Computed values

compound  space group  case  method  result  observed
FePdPt4P  P4/mmm  -  DFT (r2SCAN)  states at Fermi level with spin-orbit coupling 0.26 per eV per atom  -
Ca2Rh4InSn3  P-4m2  -  DFT (r2SCAN)  absorption of a small sphere in water (400 to 700 nm) 26 μm²/μm³; absorption of a small sphere in water (700 to 1350 nm) 5.2 μm²/μm³  -
CaNiTa2N4  Cmcm  -  DFT (r2SCAN)  states at the Fermi level 0.25 per eV per atom  -
LaCeAg2Sb4  P4mm  -  r2SCAN+rVV10  plasma frequency 3.58 eV; rms Fermi velocity 5.33 ×10⁵ m/s; resistivity times mean free path 33.0 ×10⁻¹⁶ Ω m²; lowest plasma frequency 0.91 eV; highest plasma frequency 4.33 eV; resistivity times mean free path along best axis 23.2 ×10⁻¹⁶ Ω m²  -
Eu(CO3)F  C2  -  DFT (r2SCAN)  density 5.54 g/cm³  -
Cu3Ag  C2/m  -  DFT (r2SCAN)  unscreened plasma energy of free electrons 8.41 eV; least unscreened plasma energy over polarisations 8.30 eV; plasmonic quality −ε1/ε2 at 633 nm 1.8; sunlight absorbed by an opaque piece 18 %; daylight through a 10 nm film 44 %; width of hyperbolic range 0.00 eV  -
Mn2SnS4  P2/m  -  DFT (r2SCAN)  magnetisation 0.67 T; spin polarisation at Fermi level 61 %  -
NiGeO3  R-3  -  r2SCAN+U  field gradient Vzz (Ni) 0.24 ×10²¹ V/m²; field gradient's asymmetry (Ni) 0.00; quadrupole coupling size (Ni) 0.930 MHz; highest NQR line (Ni) 0.465 MHz; field gradient Vzz (Ge) 2.25 ×10²¹ V/m²; field gradient's asymmetry (Ge) 0.00  -
La3IrGa3Sn2  P-62m  119Sn Mössbauer parameters  DFT (r2SCAN)  isomer shift against CaSnO3 or SnO2 (Sn) 2.02 mm/s; quadrupole splitting (Sn) 1.89 mm/s; field gradient Vzz (Sn) -22.8 ×10²¹ V/m²; field gradient's asymmetry (Sn) 0.00  -
CuSiO3·H2O  R-3  -  DFT (r2SCAN)  net moment 0.00 μB/atom  -
Ni2Rh  Cmcm  -  DFT (r2SCAN)  unscreened plasma energy of free electrons 5.69 eV; least unscreened plasma energy over polarisations 4.96 eV; plasmonic quality −ε1/ε2 at 633 nm 0.51; sunlight absorbed by an opaque piece 28 %; daylight through a 10 nm film 15 %; width of hyperbolic range 0.00 eV  -
Cs3Y2ScS6  C2/m  -  r2SCAN+SOC  valence split off energy 0.11 eV; valence spin splitting 0.00 meV; valence spin splitting coefficient α 0.00 eV Å; conduction spin splitting 0.00 meV; conduction spin splitting coefficient α 0.00 eV Å  -
ZrTiIr2As2  Pm  -  r2SCAN shifted to the HSE06 gap  refractive index at long wavelengths 3.93; electronic permittivity 15.4; refractive index at 589 nm 4.64; birefringence at long wavelengths 0.016; birefringence at 589 nm 0.036; onset of direct absorption at 1 per μm 1.35 eV  -
GaAl3N4  Pm  -  hybrid DFT (HSE06)  theoretical band gap 4.93 eV  Al0.75Ga0.25N (alloy, wurtzite, P63mc): band gap 5.25 eV (film, 300 K, deep-UV photoluminescence)
CeRh2P2  P4/nmm  -  DFT (r2SCAN)  largest spin moment within a sphere 0.75 μB  -
MgPd2CuGa2  P-3m1  -  DFT (r2SCAN)  elastic constant (C11) 172 GPa; elastic constant (C12) 82.0 GPa; elastic constant (C13) 38.9 GPa; elastic constant (C33) 152 GPa; elastic constant (C44) 21.0 GPa; elastic constant (C14) -9.4 GPa  -